DFT results

formula; symmetry; system; method; atomic volume [Å3/atom]; measured
NiCo2Nb; Pmm2; -; PET-OMat-S (machine-learned potential); 12.5; -
Zn3HgSeSTe2; P3m1; -; MACE-MPA-0 (machine-learned potential); 27.5; -
In6AlGaS8; Amm2; -2.4% biaxial strain in the (010) plane; PBE; 26.9; -
Cu2La; P6/mmm; -; PBEsol; 19.5; volume = 20.76 Å³/atom (diffraction)
ZrO2; P42/nmc; -; PBEsol; 11.1; volume = 11.16 Å³/atom (diffraction)
rock salt zirconium nitride; Fm-3m; -; PBEsol; 11.8; volume = 11.99 Å³/atom (diffraction)
monoclinic hafnium oxide; -; -; PET-OMat-S (machine-learned potential); 11.7; volume = 11.53 Å³/atom (diffraction)
Hf7ZrSi8; Cmmm; -; PBEsol; 17.0; -
TiSi5N8; I-4; at 3 GPa; PET-MAD-S 1.6+D3(BJ) (machine-learned potential); 9.8; -
AlBN2; Pmc2_1; +3% uniaxial strain along [100]; PBEsol; 8.2; -
Ge2C3; R-3m; at 1.5 GPa; rVV10; 11.4; -
NaCoTi2O6; P4mm; -; PBE+U; 13.6; -
AuIn2Cl3; P-3m1; at 1.5 GPa; PBE; 27.3; -
SnInNiMn; F-43m; -; PET-OMat-S (machine-learned potential); 18.4; -
SnPbSeTe; P4/mmm; +3% biaxial strain in the (001) plane; MACE-MPA-0 (machine-learned potential); 33.5; -
VO2 (vanadium dioxide); I4_1/amd; -; PBE; 11.0; VO2 (P21/c): volume = 9.79 Å³/atom (diffraction)